Compound & Space group & System & Functional & Remark & Result & experiment \\
\hline
HfGe$_{2}$SiO$_{8}$ & Pmmm & - & DFT (PBE) & doubtful: it includes the strain energy of another functional's geometry & E$_{f}$ -2.1 eV per atom & - \\
Th$_{2}$Si & I4/mcm & - & DFT (r2SCAN) & - & cell volume per atom 27 Å^3/atom & - \\
AlGa$_{3}$N$_{4}$ & Cm & +3% biaxial strain in (100), no Poisson relaxation & GFN1-xTB (tight binding) & - & E$_{strained}$ − E$_{unstrained}$ 15.93 meV per atom; average in-plane stress (σ$_{xx}$ + σ$_{yy}$)/2 (tensile > 0) 6.194 GPa & - \\
CdZnO2 & P-4m2 & +1.5% uniaxial strain along [100], other dimensions held & PET-MAD-S 1.6 (machine-learned potential) & - & lowest optical phonon frequency at Γ (imaginary shown as negative) 102.8 cm-1 & - \\
PbSnO$_{3}$ (lead metastannate) & Pm$\bar{3}$m & at the lattice parameters of BaSnO$_{3}$ & DFT (PBE) & - & lowest optical phonon frequency at Γ (imaginary shown as negative) -118.1 cm-1; ⟨ε$_{∞}$⟩ 6.511 & - \\
Sb2S2Te & I4/mmm & at 8 GPa & DFT (PBEsol) & - & calculated E$_{g}$ 0.0 eV & - \\
Sn$_{4}$CoTh & Cmcm & - & DFT (PBEsol) & doubtful: it relaxed to a cell whose proportions differ from the given one's by over 8% & cell volume per atom 23 Å^3/atom & - \\
HfTiCN & P4/mmm & biaxially strained by +1% in the (001) plane & DFT (PBE) & - & strain along the (001) plane normal -0.379 % & - \\
Ni2AgCu3 & Pm & +2.4% biaxial strain in the (001) plane, other dimensions held & EAM (force field) & - & E$_{strained}$ − E$_{unstrained}$ 11.59 meV per atom; average in-plane stress (σ$_{xx}$ + σ$_{yy}$)/2 (tensile > 0) 5.682 GPa & - \\
SnIn$_{2}$CdO$_{6}$ & P$\bar{3}$m1 & - & MACE-MPA-0+D3(BJ) (machine-learned potential) & - & C$_{44}$ 30.12 GPa; ν$_{VRH}$ 0.400 & - \\
In$_{2}$TeS & Ima2 & -1% uniaxial deformation along [100] & DFT (r2SCAN) & - & E$_{strained}$ − E$_{unstrained}$ 0.579 meV per atom; applied uniaxial stress (σ > 0 for tension) -0.604 GPa & - \\
Si$_{2}$N$_{2}$O (disilicon dinitride oxide) & Cmc2$_{1}$ & - & DFT (PBEsol) & - & mass per unit volume 2.775 g/cm^3; mean nearest-neighbour (NN) spacing 1.670 angstrom; cell parameter a 8.925 angstrom; b 5.520 angstrom; cell length c 4.867 angstrom; ⟨d$_{NN}$⟩ (N site, 3-fold coordination) 1.731 angstrom & density = 2.81 g/cm³ (orthorhombic, theoretical (full) density), a = 8.872, b = 5.492, c = 4.849 Å (diffraction, on the paper's own axes) \\
beta-trisilicon tetranitride & - & +2.25% [0001] uniaxial strain, lateral dimensions fixed & AM05 & - & calculated minimum direct band gap 4.043 eV & unstrained Si3N4 (c (cubic), Fd-3m): band gap = 4.8 eV \\
TiCoCuAl & P4mm & +0.8% biaxial strain in the (001) plane & vdW-DF-cx & - & D(E) averaged from about 0.2 eV below to about 0.2 eV above E$_{F}$ 0.706 states/eV per atom; average band velocity magnitude at E$_{F}$ 3.030 10⁵ m/s & - \\
MoNbN$_{2}$ & P$\bar{6}$m2 & pressure: 7.5 GPa & MACE-MPA-0 (machine-learned potential) & - & lowest optical phonon frequency at Γ (imaginary shown as negative) 182.1 cm-1 & - \\
Mo2Ru & Fm-3m & on the lattice of Mo2Co & revPBE & - & D(E) averaged from about 0.2 eV below to about 0.2 eV above E$_{F}$ 0.976 states/eV per atom; average band velocity magnitude at E$_{F}$ 4.902 10⁵ m/s & - \\